Compound & Space group & Case & experiment & Theory & Remark & Result \\
\hline
Hf6N2Po & C2221, orthorhombic & - & - & r2SCAN & - & crystal density 13.35 g cm⁻³; cohesive energy per atom 6.48 eV per atom; total density of states (TDOS) at EF 0.41 per eV per atom \\
Sb8Te & R3, rhombohedral & - & - & r2SCAN+D4 & - & crystal density 6.44 g cm⁻³; signed distance to the hull of all other phases (positive above) 25 meV atom⁻¹; total density of states (TDOS) at EF 0.02 per eV per atom \\
CaAgMg2GaTe5 & C2221, orthorhombic & - & - & r2SCAN+rVV10 & - & crystal density 4.43 g cm⁻³; signed distance to the hull of all other phases (positive above) 103 meV atom⁻¹; cohesive energy per atom 3.27 eV per atom \\
MoPO4 & Cmcm, orthorhombic & - & - & r2SCAN & - & crystal density 4.57 g cm⁻³; signed distance to the hull of all other phases (positive above) 19 meV atom⁻¹; cohesive energy per atom 5.53 eV per atom \\
Ba3Zr2S7 (barium zirconium sulfide) & C2/m, monoclinic & - & Ba3Zr2S7 (P42/mnm): band gap = 1.28 eV (single crystal, 295 K, photoluminescence peak) & HSE06 & - & computed band gap 1.79 eV \\
corundum-type In2O3 & R-3c & - & volume = 12.61 Å³/atom (diffraction) & r2SCAN+rVV10 & - & volume per atom 12.6 Å³ per atom \\
Sc2AlSi2 & P4/mbm & pair: Al Si & - & PET-MAD scaled to r2SCAN, in a cluster expansion on structures that the potential relaxed and DFT didn't & or higher & order–disorder Tc (MLIP cluster expansion, rescaled to DFT) 4000 K; complete disordering temperature (MLIP-based cluster expansion, scaled to DFT) 4000 K \\
CsSe3S3 & P1, triclinic & - & - & r2SCAN+rVV10 & - & volume per atom 31.1 Å³ per atom \\
CaAg2GeSe4 & I-42m, tetragonal & - & - & r2SCAN & - & E_f -0.70 eV per atom \\
TiSeS (001) & Imma, orthorhombic & - & - & r2SCAN & - & WF 5.89 eV \\
pseudowollastonite-type YSiO2N & C2/c, monoclinic & - & - & r2SCAN & - & bulk modulus 133 GPa \\
ordered CdTe0.25Se0.75 & P-43m, cubic & - & - & r2SCAN+rVV10 & - & computed band gap 0.93 eV \\
Na3GaP2 (sodium gallium phosphide) & Ibam, orthorhombic & - & - & GW (G₀W₀@r2SCAN) & - & computed band gap 2.18 eV \\
KLa3Te4 (potassium lanthanum telluride) & R-3m, rhombohedral & (0001) surface & - & r2SCAN+rVV10 & - & WF 1.01 eV \\
In2Se & P-3m1 & (0001) surface & - & r2SCAN+rVV10 & - & γ_surf 0.43 J/m² \\
Ca2FeGaO6 & P21/c & - & - & r2SCAN+rVV10 & - & crystal density 4.82 g cm⁻³; signed distance to the hull of all other phases (positive above) -5 meV atom⁻¹; cohesive energy per atom 5.34 eV per atom \\
ordered Mg0.5Cd0.5Te & Cmmm, orthorhombic & - & - & r2SCAN & - & crystal density 4.50 g cm⁻³; signed distance to the hull of all other phases (positive above) 43 meV atom⁻¹; cohesive energy per atom 2.60 eV per atom \\
SrPmCdF7 (strontium promethium cadmium fluoride) & P-1, triclinic & (0001) surface & - & r2SCAN+rVV10 & - & γ_surf 0.64 J/m² \\
CdZnBe2Te4 (cadmium zinc beryllium telluride) & I-4, tetragonal & - & - & HSE06 & - & computed lowest direct bandgap 2.86 eV \\
Ca2CoSi (calcium cobalt silicide) & P4/nmm, tetragonal & - & - & r2SCAN & - & total magnetic moment per atom 0.00 μB per atom \\
TmHfN2 (thulium hafnium nitride) & P63/mmc, hexagonal & - & - & r2SCAN & - & crystal density 12.50 g cm⁻³; signed distance to the hull of all other phases (positive above) 87 meV atom⁻¹; total density of states (TDOS) at EF 0.35 per eV per atom \\
LuAl23B48 (lutetium aluminum boride) & P6/mmm, hexagonal & - & - & r2SCAN & - & shear modulus G 124 GPa; Young modulus 305 GPa \\
Ti-Ta-Pd compound Ti6TaPd9 & P2/m, monoclinic & ISPIN = 1 & - & r2SCAN & - & crystal density 9.49 g cm⁻³; cohesive energy per atom 5.12 eV per atom; total density of states (TDOS) at EF 0.637 per eV per atom \\
Rh-Pt-Ga compound RhPt4Ga2 & Ibam, orthorhombic & - & - & r2SCAN & - & crystal density 16.20 g cm⁻³; signed distance to the hull of all other phases (positive above) 88 meV atom⁻¹; cohesive energy per atom 5.25 eV per atom; total density of states (TDOS) at EF 0.49 per eV per atom \\
lead(IV) oxide & Pbca, orthorhombic & - & - & r2SCAN & - & shear modulus G 58 GPa; Young modulus 153 GPa \\
Li12Ge2S5 & R-3m & - & - & r2SCANh & - & computed lowest direct bandgap 1.79 eV; computed band gap with SOC 1.21 eV; crystal density 2.13 g cm⁻³; signed distance to the hull of all other phases (positive above) 10 meV atom⁻¹ \\
Ti2Fe4SnSi (titanium iron tin silicide) & P4/mmm, tetragonal & (112) surface & - & r2SCAN & - & γ_surf 2.05 J/m² \\
K4Ta2Se9 (potassium tantalum selenide) & P-1, triclinic & - & - & r2SCAN & - & volume per atom 32.0 Å³ per atom \\
Ta3NbMn4Co8Sb8 & R3m, rhombohedral & - & - & r2SCAN & - & bulk modulus 142 GPa \\
spinel cadmium thioaluminate & - & - & - & HSEsol & - & E_f -1.14 eV per atom \\
MgCoSi (magnesium cobalt silicide) & P4/nmm, tetragonal & - & - & r2SCAN & - & E_f -0.32 eV per atom \\
KLa4P3Te2 (0001) & R-3m, rhombohedral & - & - & r2SCAN & may be polar & γ_surf 0.88 J/m² \\